Computed values

Calculations on a 2D form of H1 Si3 (isotropic in-plane strain of +1%) with BLYP yield a strain energy per atom of 1.782 meV per atom and a mean in-plane 2D stress (positive = tensile) of 1.910 N/m. With r²SCAN+SOC, we obtain for a 2D form of S1 Se1 W1 (isotropic in-plane strain of -1%) a calculated E_g^dir of 1.680 eV. Calculations on rhombohedral C1 O1 Zr2 [R-3m] with PBE yield a V/N of 12.7 Å³/atom. Calculations on GeSc2S2Te2 [I-4m2] with PBE yield an E_f of -0.97 eV per atom. With PBE, we obtain for tetragonal Hf2 O8 Ti1 Zr1 [P-42m] an E_f of -3.37 eV per atom. Calculations on monoclinic Au7 Cu1 [C2/m] ((100) biaxial strain, ε = +3%) with PBE+D3 yield a calculated bandgap of 0.00 eV. Measurements on Al1 O3 Sc1 (perovskite, Pnma) find a shear modulus of 140 GPa (isotropic aggregate value). With MACE-MPA-0 (machine-learned potential), we obtain for rhombohedral Al1 O3 Sc1 [R32] a modulus of rigidity (Hill average) of 94.32 GPa, a VRH Young's modulus of 243.4 GPa, a c11 of 327.3 GPa, a c12 of 156.3 GPa, a c13 of 116.4 GPa and a c33 of 312.1 GPa. Calculations on a 2D form of Ga1 In3 S4 (isotropic in-plane strain of +1%) with PBE+D3 yield an electron band mass of 0.23 m_e. Calculations on orthorhombic Hf1 Pd1 Si1 W1 [Pmmm] with PBE yield a compression modulus of 185 GPa. Calculations on InAlO3 [R-3c] with SevenNet-l3i5 (machine-learned potential) yield a c44 of 86.60 GPa, a Voigt-Reuss-Hill Poisson ratio ν_VRH of 0.339, a polycrystalline longitudinal sound velocity of 6.418 km/s, a transverse acoustic velocity v_T in polycrystalline form of 3.166 km/s and a Debye temperature Θ_D from the average sound velocity of 486.9 K. In experiments on unstrained PtZn (P4/mmm), the volume is 14.40 Å³/atom (diffraction). Calculations on L10 PtZn [P4/mmm] ((001) biaxial strain, ε = -2%) with PET-OMat-S (machine-learned potential) yield a V/N of 14.4 Å³/atom. With rev-vdW-DF2, we obtain for hexagonal Br1 In2 P1 [P-6m2] a crystal density of 4.030 g/cc, a mean distance to the closest neighbouring atom of 2.731 angstrom, an a of 4.181 angstrom, a lattice parameter c of 18.54 angstrom and a Br-site bond length averaged over the 3 nearest neighbours of 2.972 angstrom. With HSE06, we obtain for a sheet of VSn2PtS8 (-0.8% biaxial strain in its plane) a net spin moment of 0.08 μB/atom. Experimentally, unstrained SiO2 (phase not stated) has an electronic permittivity of 2.37. Experimentally, unstrained SiO2 (quartz, P3121) has a refractive index of 1.54 (rounded). Calculations on orthorhombic tridymite (SiO2) [C2221] (+1.2% uniaxial strain parallel to [100]) with PBE yield a minimum optical phonon frequency ω_min at the Γ point (imaginary modes negative) of 36.40 1/cm, a ⟨ε_∞⟩ of 2.173 and a direction-averaged n(0) of 1.474. Calculations on Ba4SrZr5O15 [Cmmm] with r²SCAN yield a V/N of 14.7 Å³/atom. In the lab, PbTe (Fm-3m) shows a volume of 33.36 Å³/atom (120 K, diffraction). With PBEsol, we obtain for rock-salt PbTe [Fm-3m] a V/N of 33.3 Å³/atom. Calculations on zinc-blende AlAs [F-43m] (-3% biaxial strain in the (001) plane, other dimensions held) with PBE yield a strain energy per atom of 21.85 meV per atom and an average of the two in-plane principal stresses (tension taken as positive) of -5.224 GPa. With LDA, we obtain for monoclinic H4 K1 N2 Rb1 [Pm] (+1.5% uniaxial strain parallel to [100]) (remark: doubtful) a hole effective mass (harmonic mean over directions) of 1.458 m_e. With PBEsol, we obtain for tetragonal Fe2 Mn1 Ni5 Pd4 [P4mm] ((110) biaxial strain, ε = -1.2%) a calculated bandgap of 0.00 eV. With HSE03, we obtain for a 2D form of Mo1 S4 W1 (in the WMoSe4 lattice) a calculated bandgap of 1.37 eV. Calculations on orthorhombic Al1 Co2 Cu1 [Pmmm] (in the Ta2CuAl lattice) with revPBE yield a DOS near E_F (about ±0.2 eV) of 1.158 states/eV per atom, a spin polarization near the Fermi level of -62.67 % and a max. atomic spin moment m_s of 1.534 μB. Calculations on SnGe4Te5 [I4/mmm] (at 6 GPa) with PBE yield an a of 4.173 angstrom, a lattice parameter c of 29.43 angstrom, a crystal density of 6.786 g/cc, a mean distance to the closest neighbouring atom of 2.900 angstrom, a distance from tellurium to the closest atom in its first coordination shell of 2.876 angstrom and a longest Te–neighbour distance in the first coordination sphere of 3.042 angstrom. Calculations on tetragonal I6 Pb2 Rb1 Tl1 [P4/mmm] with PBE (remark: doubtful: it includes the strain energy of another functional's geometry) yield an E_f of -0.85 eV per atom. With r²SCAN, we obtain for cubic Bi1 Ga4 Sb3 [P-43m] a DOS near E_F (about ±0.2 eV) of 0.010 states/eV per atom.